DFT results

formula	symmetry	case	functional	result	lab value
copper(II) selenide	No. 186	-	PET-MAD-S 1.6 (machine-learned potential)	volume 20.1 Å^3/atom	CuSe (P63/mmc): volume = 19.31 Å³/atom (diffraction)
hexagonal Ni2In	P63/mmc	-	vdW-DF	D(E) averaged from about 0.2 eV below to about 0.2 eV above E_F 0.678 states/eV per atom	-
Ba	Fm-3m	-	DFT (PBE)	D(E) averaged from about 0.2 eV below to about 0.2 eV above E_F 1.678 states/eV per atom; Fermi-surface average of v_F 2.381 10⁵ m/s; intraband plasma frequency ω_p (isotropic average) 2.401 eV; product of resistivity and electron mean free path, averaged over directions 26.02 10⁻¹⁶ Ω m²	-
tungsten disulfide	No. 194	uniaxial strain ε = +1% along [11-20]	PBE+D3(BJ)	lowest optical-branch frequency at the BZ center (negative for an imaginary mode) 28.68 cm^-1	-
fluorite cadmium fluoride	-	at the lattice parameters of CaF₂	PBE+SOC	calculated energy gap 3.01 eV	unstrained CdF2 (Fm-3m): band gap = 8.0 eV (approximate value)
InBSb₂	No. 156	(11-20) in-plane biaxial strain of -1.6%	PBE+D3(BJ)	Fermi-surface average of v_F 4.396 10⁵ m/s	-
PbTiCl3I3	-	sheet, -0.8% biaxial strain in its plane	DFT (PBEsol)	average nearest-neighbor distance ⟨d_NN⟩ 2.572 Å; out-of-plane distance between the outermost atoms 2.994 Å; shortest center-to-vertex distance in the Cl coordination polyhedron 2.274 Å; maximum first-shell bond length around chlorine 2.274 Å	-
NiSBr	No. 59	-	vdW-DF-cx	calculated energy gap 0.00 eV	-
TaNb3	Fm-3m	-	DFT (PBE)	unit-cell edge length a 6.621 Å; density 10.52 g cm⁻³; average nearest-neighbor distance ⟨d_NN⟩ 2.867 Å	-
BeCd3Zn3Se7	R3m	-	DFT (PBEsol)	density 5.441 g cm⁻³; average nearest-neighbor distance ⟨d_NN⟩ 2.433 Å; unit-cell edge length a 4.050 Å; cell parameter along the c axis 70.58 Å; avg. NN distance at the Be site (4 neighbors) 2.359 Å	-
nickel gallate	No. 139	-	r2SCAN+rVV10	calculated energy gap 0.00 eV	NiGa2O4 (alloy, Fd-3m): band gap = 3.8 eV (film, spectroscopic ellipsometry)
21R-SiC	R3m	+1.6% biaxial strain in the (0001) plane	Tersoff (force field)	volume 10.7 Å^3/atom	unstrained SiC (P3m1): volume = 10.33 Å³/atom (diffraction)